{"compound": "orthorhombic MoTi", "space_group": "Cmmm", "method": "r2SCAN", "calculated electronic band gap [eV]": 0.0}
{"compound": "anatase titanium dioxide", "space_group": "I4_1/amd", "system": "biaxially strained by +2% in the (001) plane, cell otherwise fixed", "method": "r2SCAN", "calculated electronic band gap [eV]": 2.4, "expt.": "unstrained TiO2 (anatase, I41/amd): band gap = 3.15 eV"}
{"compound": "hexagonal AgScO2", "space_group": "P6_3/mmc", "method": "LDA", "calculated electronic band gap [eV]": 2.2, "expt.": "AgScO2 (R-3m): optical gap = 3.8 eV (powder, diffuse reflectance)"}
{"compound": "tetragonal NbTaC2", "space_group": "P4/nmm", "system": "(2,2) superlattice", "method": "LDA", "calculated electronic band gap [eV]": 0.0}
{"compound": "rock-salt rubidium bromide", "method": "LDA", "calculated electronic band gap [eV]": 3.9, "expt.": "band gap = 7.4 eV (rocksalt)"}
{"compound": "tetragonal Ca3BN3", "space_group": "P4/mmm", "system": "-2.4% equibiaxial strain in (001)", "method": "HSE06@PBE", "calculated electronic band gap [eV]": 1.6}
{"compound": "Sc2InN3", "space_group": "I4/mmm", "system": "+1.5% biaxial strain in the (001) plane, other dimensions held", "method": "PBE0", "calculated electronic band gap [eV]": 2.4}
{"compound": "aluminum arsenide (AlAs)", "system": "-2% equibiaxial strain in (111)", "method": "B3LYP", "calculated electronic band gap [eV]": 2.7, "expt.": "unstrained AlAs (F-43m): band gap = 2.16 eV (298 K)"}
{"compound": "tetragonal Cd2SSe", "space_group": "P-4m2", "system": "-1% strain applied along the [001] axis", "method": "HSE06@PBE", "calculated electronic band gap [eV]": 1.7}
{"compound": "antifluorite potassium telluride", "system": "at 1.5 GPa", "method": "revTPSS", "calculated electronic band gap [eV]": 2.6}
{"compound": "zinc-blende aluminum phosphide", "space_group": "F-43m", "system": "+3% equibiaxial strain in (001)", "method": "GW (G0W0@PBE)", "calculated electronic band gap [eV]": 2.0, "expt.": "unstrained AlP (F-43m): band gap = 2.45 eV (300 K, indirect)"}
{"compound": "rhombohedral zinc germanium nitride (ZnGeN2)", "space_group": "R-3m", "method": "PBEsol+D3", "calculated electronic band gap [eV]": 0.8, "expt.": "ZnGeN2 (Pna21): band gap = 3.4 eV (direct)"}
{"compound": "trigonal Cd2CaP2", "space_group": "P-3m1", "method": "LDA", "calculated electronic band gap [eV]": 0.9, "expt.": "band gap = 1.58 eV (powder, photoluminescence)"}
{"compound": "rutile tin dioxide", "system": "input structure in space group 58, Pnnm", "method": "HSE06", "calculated electronic band gap [eV]": 2.4, "expt.": "band gap = 3.5 eV (rutile)"}
{"compound": "aluminum nitride (AlN)", "system": "uniaxial [1-100] strain of +3%, laterally clamped", "method": "r²SCAN+D3(BJ)", "calculated electronic band gap [eV]": 4.5, "expt.": "unstrained AlN (wurtzite, P63mc): band gap = 6.2 eV (298 K)"}
{"compound": "cubic boron nitride", "method": "HSE03", "calculated electronic band gap [eV]": 5.5, "expt.": "band gap = 6.36 eV (zincblende, 298 K)"}
{"compound": "CaAl2Si2-type Cd2BaAs2", "method": "PW91", "remark": "doubtful: the gap is so narrow that the bands may be crossed or inverted", "calculated electronic band gap [eV]": 0.1, "expt.": "band gap = 0.73 eV (powder, photoluminescence)"}
{"compound": "cubic Zn4Li4As3P", "space_group": "P-43m", "method": "HSE06", "calculated electronic band gap [eV]": 1.6}
{"compound": "trigonal GaScYN3", "space_group": "P3m1", "method": "PBE0", "calculated electronic band gap [eV]": 2.5}
{"compound": "trigonal Bi2Mg2Ca", "space_group": "P-3m1", "method": "PBE", "calculated electronic band gap [eV]": 0.5}
{"compound": "YPd2Pb", "space_group": "Fm-3m", "system": "on the lattice of YPd2Sn", "method": "PBEsol", "calculated electronic band gap [eV]": 0.0, "expt.": "unstrained YPd2Pb (BiF3 type, Fm-3m): band gap = 0 eV (a metal, no gap)"}
{"compound": "half-Heusler ZrCoSb", "space_group": "F-43m", "method": "HSE06", "calculated electronic band gap [eV]": 1.6}
{"compound": "CrB-type calcium monosilicide", "system": "at 8 GPa", "method": "LDA", "calculated electronic band gap [eV]": 0.0}
{"compound": "trigonal Al3AgCo", "space_group": "P3m1", "system": "in the CoCuAl3 lattice", "method": "PBE", "calculated electronic band gap [eV]": 0.0}